Crystal; Space group; Case; Theory; Remark; Result; observed
SrTiO3; Imma, #74; -; evGW@r²SCAN; -; "calculated maximum gap around the Fermi energy 4.152 eV; calculated energy gap between occupied and unoccupied states 4.152 eV"; SrTiO3 (Pm-3m): band gap = 3.2 eV (powder, photoelectrochemical photocurrent spectrum)
BaCaLa; P4/nmm, #129; neutral point defect V_La, 24-atom cell, from the pure elements; PET-OMAD-S (machine-learned potential); doubtful: it relaxed to a cell whose proportions differ from the given one's by over 8%; formation energy 0.78 eV; -
Sr2MnPt3Si4; P-4m2, #115; -; PBEsol; -; "cell parameter a 4.200 Å; c-axis lattice parameter 10.09 Å"; -
AgZnCdAlS4; I-4, #82; -; PET-OMat-S (machine-learned potential); -; mean atomic volume 22.3 Å³ per atom; -
La2CuAl6Si4; R-3m; (10-11) surface, 10.8 Å film; HSE06; doubtful: it includes the strain energy of another functional's geometry; surface formation energy 1.18 J/m^2; -
Bi2Sb2S3Te3; -; neutral point defect V_Bi in a sheet, 20-atom cell, from the pure elements; HSE06; doubtful: it includes the strain energy of another functional's geometry; formation energy 2.17 eV; -
Zr6GeSb2(10-10); P-62m, #189; 13.0 Å film; PBEsol; -; surface formation energy 1.68 J/m^2; -
Al2MnWO8; Cmmm; (100) surface, 9.3 Å film; TASK; -; highest spin magnetic moment among all atomic sites 3.946 Bohr magnetons; -
ScGaAl2O6(10-10); P-3m1, #164; 10.9 Å film; LDA; -; E_vac − E_VBM 6.35 eV; -
Hf2TaMoSi2; Pmc21, #26; -; PBEsol; -; "average DOS within approximately ±0.4 eV of the Fermi level 0.303 states/eV per atom; modulus of rigidity (Hill average) 116.6 GPa; E_VRH 290.7 GPa; isotropic Poisson ratio (VRH) 0.246; longitudinal sound speed in the polycrystalline material 5.498 km s⁻¹; transverse acoustic velocity vT in polycrystalline form 3.190 km s⁻¹"; -
Pb2SnSTeSe; Cm, #8; -; SevenNet-l3i5 (machine-learned potential); -; formation energy per atom -0.45 eV per atom; -
ferroelectric LiTaO3; -; point defect Sc_Li, 1 in 8; HSE06; doubtful: it includes the strain energy of another functional's geometry; substitution energy 0.38 eV; -
Fe3Pt; P63/mmc, #194; -; r2SCAN; -; "average DOS within approximately ±0.4 eV of the Fermi level 0.792 states/eV per atom; spin polarization ratio near the Fermi energy -65.43 %; highest spin magnetic moment among all atomic sites 3.075 Bohr magnetons"; Fe3Pt (Cu3Au type, Pm-3m): ordered moment = 2.7 μB (for Fe, 4.2 K, atomically ordered)
MAX-phase Nb2GaC(11-20); -; 6.2 Å film; optPBE-vdW; doubtful; average DOS within approximately ±0.2 eV of the Fermi level 0.676 states/eV per atom; -
Nb2W2Mo3; C2/m, #12; -; PBEsol; -; wavenumber of the lowest-lying optical phonon at the Brillouin zone centre (negative if imaginary) 112.1 cm^-1; -
Pu2RuOsB8; Amm2, #38; -; PBEsol; not the ground state; "calculated density 12.03 g/cm3; mean NN distance 1.981 Å; cell parameter a 3.480 Å; b lattice parameter 9.378 Å; c-axis lattice parameter 7.322 Å; average distance between Os and its 10 nearest neighbours 2.317 Å"; -
InGa5P2As4; Cm, #8; neutral point defect V_Ga (site 4 of 5), 36-atom cell, from the pure elements; HSE06; doubtful: it includes the strain energy of another functional's geometry; formation energy 4.46 eV; -
Zn3Mo2O9; P21/m, #11; point defect Fe_Mo (site 2 of 2), 1 in 4; PBEsol+SOC; -; "total spin magnetic moment of the cell 1.999 Bohr magnetons; highest spin magnetic moment among all atomic sites 1.238 Bohr magnetons; max. abs. orbital moment on a single atom 0.026 Bohr magnetons"; -
delafossite AgAlO2; R-3m, #166; point defect Cu_Al, 1 in 7; WC; -; "calculated maximum gap around the Fermi energy 0.732 eV; calculated energy gap between occupied and unoccupied states 0.386 eV"; undoped AgAlO2 (3-layer polytype, R-3m): band gap = 3.2 eV (powder, diffuse reflectance)
chalcopyrite AgGaSe2; -; -; HSE06; -; mean atomic volume 25.1 Å³ per atom; volume = 24.26 Å³/atom (diffraction)
CaRuFeP2; I-4m2, #119; point defect Te_P, 1 in 10; PBEsol; -; substitution energy 2.21 eV; -
LaSb; P4/mmm; (110) surface, 14.6 Å film; optB86b-vdW; doubtful; average DOS within approximately ±0.2 eV of the Fermi level 0.484 states/eV per atom; -
anatase HfO2; -; -; PBEsol; -; mean atomic volume 13.8 Å³ per atom; HfO2 (P21/c): volume = 11.53 Å³/atom (diffraction)
La2H2Cl3I; P3m1, #156; point defect F_Cl (site 2 of 3), 1 in 12; LDA; doubtful: it includes the strain energy of another functional's geometry; substitution energy -1.63 eV; -
Ba2AuZn3; Fmmm, #69; neutral point defect V_Ba (next to 4 Au and 8 Zn), 36-atom cell, from the pure elements; SevenNet-0 (machine-learned potential); -; formation energy 2.21 eV; -
MnRuIrGe(110); F-43m, #216; 6.3 Å film; r²SCAN+rVV10; -; workfunction 4.71 eV; -
V2CGe; R3m; -; HSE06; -; average DOS within approximately ±0.4 eV of the Fermi level 0.438 states/eV per atom; -
Cd2Zn2SSe3; Amm2, #38; point defect Bi_Se (site 2 of 2), 1 in 12; PBEsol; -; substitution energy 2.67 eV; -
Ag16SiGe; C2/m; -; HSE12s; doubtful; average DOS within approximately ±0.4 eV of the Fermi level 0.221 states/eV per atom; -
Ba2Mn2CoNiP4; C222, #21; -; r2SCAN; -; "average DOS within approximately ±0.4 eV of the Fermi level 0.480 states/eV per atom; modulus of rigidity (Hill average) 61.05 GPa; E_VRH 150.9 GPa; enthalpy of mixing ΔH_mix from the I-4m2 end members BaMnCoP2 and BaMnNiP2 -8.175 meV per atom; isotropic Poisson ratio (VRH) 0.236; longitudinal sound speed in the polycrystalline material 5.532 km s⁻¹"; -
YSc3Al4O12; Pm, #6; -; SevenNet-0 (machine-learned potential); -; formation energy per atom -3.30 eV per atom; -
D022 NbAl3; I4/mmm; Be substituting for Al (site 2 of 2), 1 in 27; PBEsol; -; average DOS within approximately ±0.4 eV of the Fermi level 0.217 states/eV per atom; -